Simulation summary

| compound | symmetry | system | lab value | method | remark | result |
|---|---|---|---|---|---|---|
| Al2O3 | R-3 | neutral Al vacancy (site 1 of 3), 40-atom cell, Al-rich | - | DFT-LDA | doubtful: it includes the strain energy of another functional's geometry | formation energy 12.94 eV |
| GaAl₃As₄ | Cc, monoclinic | - | - | PBE+D3(BJ) | doubtful: it includes the strain energy of another functional's geometry | formation energy -0.39 eV/atom |
| CrTiS₄ | Cmmm, orthorhombic | - | - | revPBE | - | density of states within about 0.4 eV of the Fermi level 0.434 states/eV per atom; spin polarisation near the Fermi level 68.35 %; largest spin moment on one atom 2.334 μB |
| Hf₄TiSnSi₂O₁₆ | P4̄m2, tetragonal | - | - | DFT (r2SCAN) | doubtful: it includes the strain energy of another functional's geometry | energy of mixing from Hf2SnSiO8 and Hf2TiSiO8 in the I-4m2 structure 2.433 meV/atom |
| hexagonal Na₃Bi | P6₃/mmc, hexagonal | neutral Na vacancy (11-fold site), 24 atoms per supercell | - | DFT-LDA | doubtful | net spin moment of the cell 0.016 μB; largest spin moment on one atom 0.002 μB |
| CrB-type YGe | Cmcm, orthorhombic | (010) face, 5.4 Å slab | - | PW91 | - | density of states within about 0.2 eV of the Fermi level 1.006 states/eV per atom |
| MgZnO₂ | R3m, rhombohedral | - | - | DFT (PBE) | - | volume 12.3 Å³/atom |
| Sc₂InGaN₄ | P2₁/m, monoclinic | (010) face, 4.7 Å slab | - | DFT (r2SCAN) | - | ionization energy 4.29 eV |
| 4H-SnS2 | P63mc | sheet, 1 layer | bulk SnS2 (4-layer polytype, P63mc): band gap = 2.22 eV (optical absorption) | GLLB-SC | - | calculated band gap 2.81 eV |
| In9Al2GaTe3Se9 | P31m | - | - | PET-MAD-S 1.6+D3(BJ) (machine-learned potential) | - | formation energy -0.60 eV/atom |
| MgPbSeTe | R3m, rhombohedral | - | - | DFT-LDA | - | lowest optical phonon at the zone centre (negative if imaginary) 69.59 cm⁻¹ |
| Ge₁₁Si | P3m1, trigonal | - | - | PET-OMAD-S (machine-learned potential) | - | formation energy 0.00 eV/atom |
| beta-Ge₃N₄ | P6₃/m, hexagonal | (0001) face, 6.2 Å slab | - | DFT-LDA | - | ionization energy 6.34 eV |
| InGaSe2 | P-6m2 | Pb substituting for Ga, 1 in 8 | - | PBE+D3(BJ) | - | lattice constant a 3.942 Å; lattice constant c 16.37 Å; mean distance from the doped site to its 4 nearest neighbours 2.787 Å; change in volume per atom 2.435 % |
| Cd₂SSe | P3m1, trigonal | neutral Cd vacancy (next to 1 S and 3 Se), 36 atoms per supercell | - | DFT (PBEsol) | - | calculated widest gap near the Fermi level 0.821 eV; calculated gap between filled and empty levels 0.000 eV |
| InGaTe₂ | Pm, monoclinic | neutral Ga vacancy (site 3 of 3), relative to the pure elements, supercell of 24 atoms | - | PET-OMat-S (machine-learned potential) | - | formation energy 0.29 eV |
| GeSiO₄ | Cmmm, orthorhombic | (100) face, 12.3 Å slab | - | DFT (r2SCAN) | doubtful: it includes the strain energy of another functional's geometry | surface energy 1.36 J/m2 |
| Cs₂CdSeSO₆ | R3m, rhombohedral | - | - | DFT (PBEsol) | - | static dielectric constant 8.4 |
| B1 SrO | - | Ag at the Sr position, dopant: Ag, 12.5% | - | DFT-LDA | doubtful | net spin moment of the cell 0.002 μB; largest spin moment on one atom 0.000 μB |
| β-ZrNBr | - | - | ZrNBr (Pmmn): volume = 21.37 Å³/atom (diffraction) | PBE+D3(BJ) | - | volume 18.6 Å³/atom |
| GaAlAs₂ | Cm, monoclinic | - | - | DFT (PBEsol) | - | volume 23.0 Å³/atom |
| Sc₄Ir₇Si₆ | Im3̄m, cubic | Hf at the Sc position, 1 in every 8 substituted | - | DFT (r2SCAN) | - | density of states within about 0.4 eV of the Fermi level 0.392 states/eV per atom |
| BN | P6̄m2, hexagonal | 2D sheet, 2 ML | BN (cubic, F-43m): electron affinity = -0.3 eV | HSE06@PBE | doubtful | electron affinity 0.97 eV |
| Ti₂SSe₃ | P3m1, trigonal | - | - | PBE+D3(BJ) | - | density of states within about 0.4 eV of the Fermi level 0.406 states/eV per atom |
| MnCoP | Pnma | - | net moment = 1.01 μB/atom (from the magnetisation) | DFT (r2SCAN) | - | net magnetic moment 1.03 μB/atom |
| GeSi₅ | C2/m, monoclinic | - | - | GFN1-xTB (tight binding) | - | calculated band gap 0.46 eV |
| Ba₂ScTaS₆ | R3̄, rhombohedral | (112̄0) face, 7.1 Å slab | - | hybrid DFT (HSE06) | - | calculated smallest direct gap 2.370 eV |
| anti-NiAs-type NbN | - | neutral Nb vacancy, 36 atoms per supercell | - | DFT (PBE) | - | mean outward shift of the defect site's first shell of neighbours 0.093 Å; largest shift of a host atom 0.111 Å |
| CrPd3Co2O6 | C2/m | - | - | DFT-LDA | - | net magnetic moment 0.24 μB/atom |
| HfZrO4 | P21/m | - | - | DFT (PBEsol) | - | lattice constant a 6.276 Å; lattice constant b 3.575 Å; lattice constant c 6.278 Å; density 8.403 g/cm³; mean distance to the nearest neighbour 2.069 Å; β of the conventional cell 110.6 ° |
| LaRhGe₃ | I4mm, tetragonal | (100) face, 8.8 Å slab | - | WC | - | work function 3.98 eV |
| bcc Ta | - | (110) face, 9.4 Å slab | - | DFT (PBE) | - | mean distance to the nearest neighbour 2.784 Å; distance between the film's outermost nuclei 6.815 Å; shortest distance between two atoms 2.784 Å |